Computed values

crystal, space group, system, method, remark, result, observed
CaHfNb2O8, I-4m2, -, DD-r2SCANH, -, computed band gap 5.9 eV, -
LiO2Br, P42/ncm, -, RS-DDH, -, computed band gap 3.8 eV, -
CdBa4O5, I4/m, keeping the Ba4SrO5 lattice, BLYP, doubtful, hole mass (harmonic mean over directions) 1.146 m_e, -
Pb2Ta5C3, R-3m, -, DFT-PBEsol, -, computed band gap 0.0 eV, -
Al2TeO6, P-31m, +1.5% (11-20) biaxial strain, DFT-r2SCAN, -, "hole mass (harmonic mean over directions) 0.959 m_e; energy relative to the unstrained cell 6.160 meV/atom; mean in-plane stress, positive in tension 7.321 GPa", -
PbZn2Se4, I-4, -, MACE-MPA-0 (machine-learned potential), -, lowest optical phonon at the zone centre (negative if imaginary) 55.61 cm⁻¹, -
Zn3Be3SeTe5, P3m1, -, MACE-MPA-0 (machine-learned potential), without LO-TO splitting, highest zone-center phonon 497 cm-1, -
La5Ge4, C2/m, -, DFT-HSE06, -, density of states within about 0.2 eV of the Fermi level 0.481 states/eV per atom, -
KCo2Se2, I4/mmm, -, DFT-PBEsol, -, density 5.539 g/cm³; mean distance to the nearest neighbour 2.514 Å; lattice constant a 3.810 Å; lattice constant c 13.01 Å; mean distance from the K site to its 20 nearest neighbours 3.598 Å, "a = 3.841, c = 13.802 Å (synchrotron powder diffraction)"
Ir3La4Ge, Pmm2, at 1.5 GPa, DFT-PBEsol, -, density of states within about 0.2 eV of the Fermi level 0.570 states/eV per atom, -
Ag2Au6Mn, C2/m, +1.2% (100) biaxial strain, DFT-r2SCAN, -, lattice constant a 9.101 Å; lattice constant b 4.099 Å; lattice constant c 8.860 Å; density 15.41 g/cm³; mean distance to the nearest neighbour 2.861 Å; shortest distance from Ag to its first shell of neighbours 2.865 Å, -
Co2IrW2Si4, P3m1, -, PET-OMat-S (machine-learned potential), -, formation energy -0.2 eV/atom, -
Y4Co3Pt, P4/mmm, -, MACE-MPA-0 (machine-learned potential), -, bulk modulus 94 GPa, -
C13H10N4O5, C2, -, r2SCAN+D3(BJ), -, volume 10 Å³/atom, "volume = 9.89 Å³/atom (120 K, diffraction)"
Co4TaTi3Si4, Pmm2, keeping the Ti3TaCo4Al4 lattice, DFT-PBEsol, -, mean distance to the nearest neighbour 2.569 Å; mean distance from the Si site to its 12 nearest neighbours 2.695 Å, -
VSi4C5, R3m, -, PBEsol+DMFT, -, largest lasting moment of a d shell in the paramagnet 0.257 μB; largest instantaneous moment of a d shell 1.685 μB; mass enhancement of the quasiparticles 1.204, -
SrMg6As2, P4/mmm, at 3 GPa, DFT-r2SCAN, doubtful, density of states within about 0.2 eV of the Fermi level 0.364 states/eV per atom, -
FeMnO3, P21/m, at 4 GPa, DFT-r2SCAN, -, longest distance from O to its first shell of neighbours 2.255 Å; change in volume -3.001 %, -
CdRbCl2Br, P4/mmm, -, PET-OMAD-S+D3(BJ) (machine-learned potential), -, bulk modulus 35 GPa, -
ZrHfMg2N4, P2/m, -, rev-vdW-DF2, doubtful, electron effective mass 0.37 m_e, -
V6Nb2SiGe3, C2, -, DFT-PBEsol, -, formation energy -0.3 eV/atom, -
Sn3PdRh2La2, Amm2, "+2% biaxial strain parallel to (001), zero out-of-plane strain", SevenNet-l3i5 (machine-learned potential), -, "energy relative to the unstrained cell 9.783 meV/atom; mean in-plane stress, positive in tension 3.130 GPa", -
β-MoB, -, -1.6% uniaxial deformation along [010], DFT-HSE06, -, computed band gap 0.0 eV, "unstrained MoB (β, Cmcm): band gap = 0 eV (metallic, no gap)"
K2PbCl4, C2/m, -1.6% biaxial strain in the (001) plane, DFT-HSE06, -, longest distance from Cl to its first shell of neighbours 3.317 Å; strain normal to the (001) plane 1.260 %, -